LDA gives IrRuPt2O8 (Immm) a magnetization M of 0.01 Bohr magnetons per atom. Experiment gives HgTe (F-43m) a volume of 33.85 Å³/atom (diffraction). PBEsol predicts that coloradoite (mercury telluride) has a volume per atom of 34.6 Å^3/atom. GAM predicts that GaNiRuSc (F-43m) (in the unit cell of ScRuNiAl) has a magnetization M of 0.00 Bohr magnetons per atom. PET-MAD-S 1.6 (machine-learned potential) gives ZrIn2Ga (I4/mmm) (remark: without LO-TO splitting) a top zone-centre optical mode of 191 cm-1. r2SCAN predicts that CsRb3Sb2F10 (Amm2) has an average distance d_avg from Cs to the 5 nearest atoms of 2.906 Å. PBEsol predicts that D03-ordered triiron aluminide ((001) in-plane biaxial strain of +2%, no out-of-plane cell relaxation) has a lowest q = 0 optical phonon frequency ν_opt (minus sign if imaginary) of 191.7 cm-1. PBEsol predicts that CaBa2B2O6 (R-3m) has an E_form of -2.93 eV atom⁻¹. r2SCAN gives TaBiCaBaO6 (R3) an εs of 37.1. r2SCAN gives Ga2Zn2LaSr (P-3m1) a bulk resistivity × MFP, c direction of 18.92 10⁻¹⁶ Ω m². PET-OMat-S (machine-learned potential) gives Cu3K2CsAs2 (R-3m) an elastic stiffness coefficient c44 of 14.78 GPa, a highest Gamma-point phonon wavenumber of the calculated cell of 277.8 cm-1, an E_mix (ref. K3Cu3As2 and Cs3Cu3As2, both R-3m) of -15.24 meV/atom, a Hill-averaged Poisson ratio of 0.294, a longitudinal wave speed cL in a polycrystal of 2.972 km s⁻¹ and a shear sound speed (polycrystalline) of 1.605 km s⁻¹. Experiment gives unstrained Ta (Im-3m) a volume of 18.01 Å³/atom (diffraction). PET-OMat-S (machine-learned potential) predicts that bcc tantalum (uniaxially strained by +1% along [001]) has a volume per atom of 18.3 Å^3/atom. r2SCAN-L predicts that NbSi (Pnma) has a volume per atom of 15.4 Å^3/atom. PBEsol predicts that B4N3P (Pm) has a bulk elastic modulus of 287 GPa. LDA predicts that AlGa3P2As2 (R3m) has a calculated band gap of 1.08 eV. PBEsol gives Rh2SrSiAs (I4mm) an electron-phonon resistivity at 300 K of 34.8 μΩ·cm. r2SCAN predicts that TaIn3S4 (I-43m) (remark: doubtful) has a hole effective mass (harmonic mean over directions) of 1.827 m_0. rev-vdW-DF2 predicts that CaSb2S4 (R-3m) has a lowest q = 0 optical phonon frequency ν_opt (minus sign if imaginary) of 37.32 cm-1. PBEsol predicts that SeO2 (Ama2) (remark: without LO-TO splitting) has a top zone-centre optical mode of 897 cm-1. HISS predicts that Al3InAs4 (Amm2) has a calculated band gap of 2.12 eV. revTPSS gives Li2YO6I (R-3) (at 8 GPa) a volume per atom of 10.9 Å^3/atom. vdW-DF predicts that magnesium hexafluorostannate (R-3) has a volume per atom of 13.3 Å^3/atom. PBEsol gives BiCu2CsCl6 (R-3) (remark: doubtful) a hole effective mass (harmonic mean over directions) of 2.617 m_0. PBEsol+DMFT gives Ga2PtRhTi2 (P-6m2) a largest long-lived d-shell local moment in the paramagnetic state of 0.185 Bohr magnetons, a largest instantaneous d-shell magnetic moment of 1.606 Bohr magnetons and a mass enhancement factor of 1.168. GFN1-xTB (tight binding) predicts that hcp ruthenium (P63/mmc) (uniaxially strained by +1.5% along [11-20]) (remark: without LO-TO splitting) has a top zone-centre optical mode of 200 cm-1.